[PBE+D3(BJ)] SbI3F8 [P-1] (remark: doubtful): cell volume per atom = 22.2 Å³ per atom
[DFT-LDA] ScGe (scandium monogermanide) [Cmcm]: cell volume per atom = 18.0 Å³ per atom
[SevenNet-l3i5 (machine-learned potential)] rhombohedral BiAlO3: cell volume per atom = 11.3 Å³ per atom
[PET-OMAD-S (machine-learned potential)] Sn3Si [P3m1]: cell volume per atom = 30.6 Å³ per atom
[MACE-MPA-0 (machine-learned potential)] Zr3C [P6322]: cell volume per atom = 18.8 Å³ per atom
[MACE-MPA-0 (machine-learned potential)] Sr2TiSnO6 [I4/m]: cell volume per atom = 12.9 Å³ per atom
[r²SCAN] 2H-silicon carbide: cell volume per atom = 10.3 Å³ per atom; vs measured: volume = 10.34 Å³/atom (diffraction)
[MACE-MPA-0 (machine-learned potential)] Ni2CuZn [Fm-3m]: cell volume per atom = 11.8 Å³ per atom